DFT results

1. gallium orthotantalate in Pna2_1, #33: HSE06 calculated E_gap 4.82 eV [lab value: GaTaO4 (P2/c): band gap 4.61 eV (powder, diffuse reflectance)]
2. copper bismuth oxide (CuBiO3), (100)-oriented slab, thickness t ≈ 10 Å (ordered-cell indices): HSE12 calculated E_gap 0.00 eV
3. neodymium iridium silicide (NdIrSi3) in I4mm, #107, (100) face, 4.2 Å slab: PBEsol+SOC calculated E_gap 0.00 eV
4. BaCdAsF in P4/nmm, #129, (100) face, 6.6 Å slab: HSE06 calculated E_gap 1.23 eV